GFN1-xTB (tight binding) run on GeSi3 (R3m) finished: mean atomic volume = 22.5 Å3/atom
DFT (PBEsol) run on cadmium telluride finished: mean atomic volume = 34.4 Å3/atom; vs lab value: volume 34.01 Å³/atom (diffraction)